First-principles data

r2SCAN meta-GGA gives orthorhombic hafnium titanium nitride HfTi₃N₂ [Imma] a lattice constant a of 6.168 Å, a lattice constant b of 6.996 Å, a lattice constant c of 7.271 Å, a density of 7.412 g/cm³ and a mean distance to the nearest neighbour of 2.097 Å. r2SCAN meta-GGA gives zincblende CdS (-0.75% [111] uniaxial strain) a lattice constant a of 5.878 Å, a density of 4.725 g/cm³, a mean distance to the nearest neighbour of 2.544 Å, a shortest distance from Cd to its first shell of neighbours of 2.544 Å, a longest distance from Cd to its first shell of neighbours of 2.546 Å and a mean transverse strain of 0.236 %. Measurements on unstrained CdS (F-43m) find a = 5.832 Å (X-ray diffraction). Measurements on unstrained CdS (cubic, F-43m) find a density of 4.82 g/cm³.